Simulation summary

When trigonal ScCu2GaO4 (space group #164) is calculated with MACE-MPA-0 (machine-learned potential), the elastic constant C44 is 25.56 GPa, the Poisson's ratio from the Hill-averaged bulk and shear moduli is 0.344, the isotropic aggregate V_P is 6.119 km/s, the polycrystalline transverse sound velocity is 2.984 km/s and the elastic-constant Debye temperature T_D is 431.0 K.
When Pb2AlNbO6 (space group P4/mmm) (+1% biaxial strain in the (001) plane) is calculated with DFT-LDA, the hole eff. mass (directional harmonic avg.) is 0.405 m₀, the energy relative to the unstrained structure is 2.572 meV atom⁻¹ and the avg. in-plane stress (+ = tension) is 3.717 GPa.
We ran GGA-PBE on an atomically thin sheet of germanium(II) selenide and found that its in-plane ⟨Y_2D⟩ is 24.92 N/m.
We ran DFT-LDA on an atomically thin sheet of Sb2SeTe2 (remark: without LO-TO splitting) and found that its maximum zone-center phonon frequency (no LO-TO splitting) is 188 cm⁻¹.
We ran GGA-PBE on InAl2P2Sb (space group P3m1) (on the lattice of InAl2P2As) (remark: without LO-TO splitting) and found that its maximum zone-center phonon frequency (no LO-TO splitting) is 455 cm⁻¹.
We ran HSE on trigonal TiSiC2 (space group #156) and found that its calculated E_gap is 1.69 eV.
When monoclinic BaSc2ZrS4 (space group #12) (+1.5% biaxial strain in the (001) plane, other dimensions held) is calculated with GGA-PBE, the average distance from each atom to its closest neighbor is 2.626 Å, the shortest Zr nearest-neighbour distance is 2.694 Å and the maximum first-shell bond length around zirconium is 2.723 Å.
We ran GGA-PBEsol on monoclinic ReTcB4 (space group #12) (+0.75% biaxial strain in the (001) plane) and found that its mean atomic volume is 9.0 Å3/atom.
We ran AM05 on Sc12MnCoTe4 (space group P-62m) and found that its calculated E_gap is 0.00 eV.
We ran PBE+D3(BJ) on trigonal SnHf2MoS8 (space group #156) and found that its enthalpy of formation is -1.10 eV/atom.
When rhombohedral LuScAl2O6 (space group #146) is calculated with MACE-MPA-0+D3(BJ) (machine-learned potential), the elastic constant C44 is 102.7 GPa, the Poisson's ratio from the Hill-averaged bulk and shear moduli is 0.245, the isotropic aggregate V_P is 6.828 km/s, the polycrystalline transverse sound velocity is 3.966 km/s and the elastic-constant Debye temperature T_D is 609.8 K.
As measured, unstrained MgF2 (P42/mnm) has a volume of 10.87 Å³/atom (diffraction). When rutile MgF2 (space group P42/mnm) (-1% biaxial strain in the (001) plane) is calculated with SevenNet-0 (machine-learned potential), the mean atomic volume is 11.1 Å3/atom.
When hexagonal Ti4AlC2Sn (space group #187) is calculated with LAK, the density of electronic states g(E) within roughly 0.2 eV on either side of the Fermi level is 0.320 states/eV per atom.
When trigonal ordered Ga0.5Al0.5P (space group #156) (-1.5% uniaxial strain along [11-20]) is calculated with MS2, the hole eff. mass (directional harmonic avg.) is 0.344 m₀, the energy relative to the unstrained structure is 2.105 meV atom⁻¹ and the uniaxial stress (+ tensile, − compressive) is -2.176 GPa.
We ran PW91 on orthorhombic Cd4PTe2Br (space group #25) (+1.6% uniaxial strain along [100]) and found that its hole eff. mass (directional harmonic avg.) is 0.352 m₀, its energy relative to the unstrained structure is 1.040 meV atom⁻¹ and its uniaxial stress (+ tensile, − compressive) is 0.629 GPa.
When In2AlP3 (space group P3m1) (-1.6% uniaxial strain along [0001]) is calculated with GGA-PBE, the calculated E_gap is 1.17 eV.
When InBSbAs (space group R3m) is calculated with GGA-PBE (remark: doubtful), the Fermi-surface average of v_F is 11.15 10⁵ m/s.
When LiAuO (space group Cmme) is calculated with GGA-PBEsol, the electron effective mass is 0.48 m₀.
When rhombohedral ordered HgS0.5Se0.5 (space group #160) is calculated with GGA-PBEsol, the density ρ is 7.808 g/cm3, the a is 4.251 Å and the mean Hg-site bond distance (CN = 4) is 2.607 Å.
When tetragonal Co3Ni3Cd2C2 (space group #99) (+1.5% biaxial strain in the (110) plane) is calculated with DFT-LDA (remark: doubtful), the mean atomic volume is 10.8 Å3/atom.
We ran GGA-PBEsol on an atomically thin sheet of ordered W0.5Mo0.5S2 (-2% uniaxial strain in its plane, at right angles to a shortest lattice vector) and found that its electron affinity (EA) is 4.01 eV.
When Mn2GaAl2Si (space group P4mm) is calculated with PET-OMat-S (machine-learned potential), the bulk modulus B is 121 GPa.
We ran GGA-PBE on tetragonal Zr4TaC5 (space group #139) (-1.6% uniaxial strain along [100]) and found that its density of electronic states g(E) within roughly 0.2 eV on either side of the Fermi level is 0.200 states/eV per atom.
When tetragonal Ba2TiMoO6 (space group #123) (-0.5% biaxial strain in the (001) plane) is calculated with GGA-PBE, the out-of-plane strain ε_⊥ for the (001) orientation is 0.399 %.